Computed values

- LaGe2TaO8 (I-4m2): MACE-MPA-0 (machine-learned potential) energy of formation -2.46 eV/atom
- Mo2F5 (molybdenum fluoride) (C2/c), fixed Cr2F5 cell: rSCAN largest spin moment on one atom 1.477 μB
- Ga2AlN3 (gallium aluminum nitride) (I-4m2): DFT (r2SCAN) transverse speed of sound in a polycrystal 4.760 km/s, elastic Debye temperature 706.8 K
- SnZrS2Te2, isolated sheet, under an in-plane biaxial strain of +0.75%: DFT-PBE mean distance to the nearest neighbour 2.687 Å, height between the outermost atoms 3.299 Å, shortest distance from S to its first shell of neighbours 2.500 Å, longest distance from S to its first shell of neighbours 2.819 Å
- cubic SrSnO3 (Pm-3m), at 2.5 GPa: DFT (LDA) volume 13.0 Å³/atom; vs measured: SrSnO3 (Pnma) at ambient pressure: volume 13.07 Å³/atom (diffraction)
- TiPtSi4 (titanium platinum silicide) (R-3m): PET-OMat-S (machine-learned potential) lowest optical phonon at the zone centre (negative if imaginary) 76.18 cm⁻¹
- In3Al2P5 (indium aluminum phosphide) (R3m), +1.6% uniaxial deformation along [0001]: DFT-PBEsol mean transverse strain -0.359 %
- Zn4ZrP2As2 (P4/mmm), -1% biaxial strain in the (001) plane: DFT-PBE theoretical band gap 0.00 eV
- Li5TaO5 (lithium tantalum oxide) (C2/m), +1.5% strain along the [100] axis, no transverse cell relaxation: DFT-PBE mean distance to the nearest neighbour 1.984 Å, shortest distance from O to its first shell of neighbours 1.971 Å, longest distance from O to its first shell of neighbours 2.161 Å
- HFeSe2 (Pnnm): r2SCAN+rVV10 density of states within about 0.2 eV of the Fermi level 0.146 states/eV per atom, spin polarisation near the Fermi level -14.51 %, largest spin moment on one atom 0.772 μB
- intermetallic WGa2 (P6_3/mmc): DFT-PBE theoretical band gap 0.00 eV
- Si5GeN8 (Pm): DFT-PBEsol shortest distance from N to its first shell of neighbours 1.724 Å, longest distance from N to its first shell of neighbours 1.844 Å
- MgCdZnO3 (magnesium cadmium zinc oxide) (P3m1): SevenNet-0 (machine-learned potential) volume 13.8 Å³/atom
- cubic Sr2CdWO6: revTPSS mean electron mass 2.02 m_e
- Cd5Hg3Te8 (cadmium mercury telluride) (Pm), Pm atomic arrangement with 50% mixed pairs: PET-OMat-S (machine-learned potential) energy relative to the Pm order with 33% unlike pairs 0.875 meV/atom
- wurtzite SnC (P6_3mc), +1.5% biaxial strain parallel to (0001), zero out-of-plane strain: optB88-vdW mean electron mass 0.04 m_e